{"formula": "chalcopyrite MgSiP2", "sg": "I-42d, #122", "xc": "SevenNet-0 (machine-learned potential)", "volume [Å³/atom]": 21.2, "observed": "volume 20.65 Å³/atom (diffraction)"}
{"formula": "Cd2HgS3", "sg": "P-4m2, #115", "xc": "Stillinger-Weber (force field)", "volume [Å³/atom]": 24.9}
{"formula": "RuPt5", "sg": "Cmmm, #65", "xc": "r2SCAN meta-GGA", "volume [Å³/atom]": 15.0}
{"formula": "Rb2CdZn2O4", "sg": "C2/m, #12", "xc": "r2SCAN meta-GGA", "volume [Å³/atom]": 16.1}
{"formula": "CoNi2Pt3Cu6", "sg": "C2/m, #12", "xc": "r2SCAN meta-GGA", "volume [Å³/atom]": 12.6}
{"formula": "LaSn2Sb", "sg": "P4/mmm, #123", "xc": "r2SCAN meta-GGA", "volume [Å³/atom]": 28.0}
{"formula": "TiNbGaC", "sg": "P-3m1, #164", "xc": "r2SCAN+rVV10", "volume [Å³/atom]": 13.9}
{"formula": "TeICl", "sg": "P1, #1", "xc": "rVV10", "volume [Å³/atom]": 35.2}
{"formula": "Y2CSe", "sg": "R-3m", "xc": "rev-vdW-DF2", "volume [Å³/atom]": 19.9}
{"formula": "ordered Si0.5Sn0.5", "sg": "R-3m, #166", "xc": "r2SCAN meta-GGA", "volume [Å³/atom]": 27.0}
{"formula": "ZrTi4VN6", "sg": "R3, #146", "xc": "PET-OMat-S (machine-learned potential)", "volume [Å³/atom]": 9.9}
{"formula": "HfTaPt10", "sg": "C2/m, #12", "xc": "GGA-PBEsol", "volume [Å³/atom]": 15.4}